According to r2SCAN meta-GGA, cubic strontium fluoride in Fm$\bar{3}$m has a volume of 16.2 Å³ per atom. As measured, it has a volume of 15.54 Å³/atom (diffraction).
At the r2SCAN meta-GGA level, 1T-nickel ditelluride in P$\bar{3}$m1 shows a volume of 23.4 Å³ per atom. Measurements on NiTe2 (P-3m1) find a volume of 22.94 Å³/atom (diffraction).
At the r2SCAN+D4 level, K3GdF6 in P21/c shows a volume of 18.7 Å³ per atom.
According to r2SCAN0, bixbyite-type thulium(III) sulfide has a volume of 24.2 Å³ per atom. Measurements on Tm2S3 (Ia-3) find a volume of 24.35 Å³/atom (diffraction).
According to AM05, Na2Be4(B2O5)(BO3)2 in P1 has a volume of 9.8 Å³ per atom.
According to BEEF-vdW, magnesium tetraboride in Pnma has a volume of 9.0 Å³ per atom. Experiment gives MgB4 (Pnma) a volume of 9.04 Å³/atom (diffraction).
According to LAK, lithium metagermanate in Cmc2$_1$ has a volume of 10.8 Å³ per atom. When it is measured, the volume is 10.66 Å³/atom (diffraction).
At the B3LYP level, mullite-type PbAlO$_4$B shows a volume of 12.1 Å³ per atom. Measurements on PbAlO4B (Pnma) find a volume of 11.33 Å³/atom (diffraction).
At the HSEsol level, aluminum chloride in C2/m shows a volume of 23.9 Å³ per atom. In the lab, it shows a volume of 22.09 Å³/atom (diffraction).
At the rev-vdW-DF2 level, α-As2Te3 in C2/m shows a volume of 28.8 Å³ per atom. Experiment gives it a volume of 28.25 Å³/atom (diffraction).
According to MS2, TaCl3 in C2/m has a volume of 25.0 Å³ per atom. In experiments on TaCl3 (Fd-3m), the volume is 41.17 Å³/atom (diffraction).
According to B3LYP, rock-salt rubidium hydride in Fm$\bar{3}$m has a volume of 28.2 Å³ per atom. Measurements on it find a volume of 27.35 Å³/atom (298 K, diffraction).